Calculated properties

| crystal | symmetry | case | functional | result | experiment |
|---|---|---|---|---|---|
| TlLi2SbBr6 | R-3, no. 148 | Mössbauer hyperfine parameters of 121Sb | r2SCAN+rVV10 | isomer shift against InSb (Sb) -9.80 mm/s; quadrupole coupling (Sb) -0.30 mm/s; field gradient Vzz (Sb) 0.69 ×10²¹ V/m²; field gradient's asymmetry (Sb) 0.00 | - |
| ScCsH2As2O8 | P21/c, no. 14 | - | HSE | calculated band gap 6.01 eV | - |
| Pu3ThK4S8 | R-3m, no. 166 | - | r2SCAN+rVV10 | plasma frequency 0.36 eV; rms Fermi velocity 0.43 ×10⁵ m/s; resistivity times mean free path 199 ×10⁻¹⁶ Ω m²; lowest plasma frequency 0.21 eV; highest plasma frequency 0.42 eV; resistivity times mean free path along best axis 148 ×10⁻¹⁶ Ω m² | - |
| AlBe2LiTe4 | I-42m, no. 121 | - | HSE | calculated band gap 2.83 eV | - |
| YbNaAs2O7 | C2, no. 5 | - | r2SCAN shifted to the HSE06 gap | onset of direct absorption at 1 per μm 5.21 eV; calculated onset above band gap 0.00 eV; onset of direct absorption at 10 per μm 9.38 eV; direct absorption at 589 nm 0.00 per μm; efficiency of an ideal solar cell 0.5 μm thick by direct absorption 0.0 % | - |
| InRhY4 | F-43m, no. 216 | - | r²SCAN | reflectance (450 nm) 56 %; reflectance (550 nm) 53 %; reflectance (633 nm) 46 %; reflectance (650 nm) 45 % | - |
| PaCo2O4 | Imma, no. 74 | - | r2SCAN+U shifted to the HSE06 gap | refractive index at 589 nm (along a) 2.64; refractive index at 589 nm (along b) 2.08; refractive index at 589 nm (along c) 2.65 | - |
| CuRhNiNb | I-4m2, no. 119 | - | r²SCAN | quadrupole coupling size (Cu) 17.3 MHz; highest NQR line (Cu) 8.66 MHz | - |
| RuZr6Ge2 | P-62m, no. 189 | - | r²SCAN | resistivity times mean free path along worst axis 18.5 ×10⁻¹⁶ Ω m² | - |
| CaPd15Bi4 | P4/mmm | - | r²SCAN | nearest neighbours (Pd–Bi) 2.81 Å; nearest neighbours (Pd–Pd) 2.84 Å; nearest neighbours (Ca–Pd) 2.90 Å | - |
| Nb4H3Se2S6 | P-6m2, no. 187 | - | HSE | calculated least direct gap 0.33 eV | - |
| BiTa7O19 | P6322 | - | r²SCAN | volume 12.6 Å³/atom | BiTa7O19 (P-6c2): volume = 12.43 Å³/atom (diffraction) |
| Cu2GeTe3 | Fdd2, no. 43 | - | r2SCAN+rVV10 | states at Fermi level with spin-orbit coupling 0.10 per eV per atom | - |
| Mg3GaN | Pm-3m | - | r²SCAN | plasma frequency 5.02 eV; rms Fermi velocity 7.43 ×10⁵ m/s; resistivity times mean free path 15.1 ×10⁻¹⁶ Ω m² | - |
| Zr2Pt2Zn15 | R-3m | - | r²SCAN | interband ε2 (0.5 eV) 113; interband ε2 (0.75 eV) 71; interband ε2 (1 eV) 46; interband ε2 (1.25 eV) 30; interband ε2 (1.5 eV) 25; interband ε2 (2 eV) 16 | - |
| In3RhLa4 | P4/mmm, no. 123 | - | r²SCAN | permittivity at 633 nm (ε1) -2.3; permittivity at 633 nm (ε2) 22 | - |
| Tc2BaF11 | I4/mcm, no. 140 | - | r²SCAN | energy above hull 17 meV/atom; cohesive energy 4.52 eV/atom; density 3.79 g/cm³ | - |
| C14H10IN3O2 | P-1 | - | r2SCAN+rVV10 | volume 10.8 Å³/atom | - |
| Ag4Ca2F9 | C2/c, no. 15 | - | r²SCAN | plasma frequency 0.50 eV; rms Fermi velocity 0.59 ×10⁵ m/s; resistivity times mean free path 125 ×10⁻¹⁶ Ω m²; lowest plasma frequency 0.30 eV; highest plasma frequency 0.68 eV; resistivity times mean free path along best axis 69.6 ×10⁻¹⁶ Ω m² | - |
| VOF3 | P21/c | - | HSE | calculated band gap 4.47 eV | - |
| Ga6PdMg | C2/m, no. 12 | - | r²SCAN | interband ε2 (3 eV) 12; interband ε2 (5 eV) 3.8 | - |
| Ni4Hf3Sb4 | I-42m, no. 121 | - | r²SCAN | mean Bader basin volume (Hf) 14.4 Å³; mean Bader basin volume (Ni) 16.2 Å³; mean Bader basin volume (Sb) 27.4 Å³ | - |
| Pd2TiSc | Fm-3m, no. 225 | - | r²SCAN | mean Bader basin volume (Sc) 10.3 Å³; mean Bader basin volume (Ti) 11.2 Å³; mean Bader basin volume (Pd) 22.8 Å³ | - |
| Mg2Ni2Ge | Immm | - | r²SCAN | shear modulus 53.1 GPa; Young's modulus 135 GPa; Poisson ratio 0.27; density 5.25 g/cm³; hydrostatic bulk modulus 93.3 GPa; universal anisotropy index 0.91 | - |
| MgNiMnO9P2 | Pnma, no. 62 | - | r2SCAN+U | electron effective mass 0.89 m_e | - |
| LaAuIn | Pnma | - | r²SCAN | absorption of a small sphere in water (400 to 700 nm) 20 μm²/μm³; absorption of a small sphere in water (700 to 1350 nm) 6.1 μm²/μm³ | - |
| Ir6RuFe5 | Immm, no. 71 | - | r²SCAN | electrons per atom (filled shells, Fe 3d) 6.5; band centre from the Fermi level (filled shells, Fe 3d) -3.51 eV; electrons per atom (filled shells, Ru 4d) 7.2; band centre from the Fermi level (filled shells, Ru 4d) -3.50 eV; electrons per atom (filled shells, Ir 5d) 8.0; band centre from the Fermi level (filled shells, Ir 5d) -3.40 eV | - |
| AuSbOSe | P21, no. 4 | Mössbauer hyperfine parameters of 121Sb | r²SCAN | mean isomer shift against InSb -4.67 mm/s | - |
| CdNi4Y | F-43m, no. 216 | - | r²SCAN | reflectance (450 nm) 45 %; reflectance (550 nm) 60 %; reflectance (633 nm) 67 %; reflectance (650 nm) 68 % | - |
| C11H16O5 | P-1, no. 2 | - | HSE | calculated least direct gap 5.11 eV; calculated band gap with spin-orbit coupling 5.09 eV | - |
| Ag2CuY3 | P4/mmm, no. 123 | - | r²SCAN | unscreened plasma energy of free electrons 4.76 eV; least unscreened plasma energy over polarisations 4.58 eV; lowest plasmon 11.61 eV; plasmonic quality −ε1/ε2 at 633 nm 0.59; sunlight absorbed by an opaque piece 38 %; daylight through a 10 nm film 52 % | - |
| CuCo6Sc12 | Im-3, no. 204 | - | r²SCAN | states at the Fermi level per eV per atom of its element (Sc 3d) 0.69; states at the Fermi level per eV per atom of its element (Co 3d) 0.49; states at the Fermi level per eV per atom of its element (Cu 3d) 0.041 | - |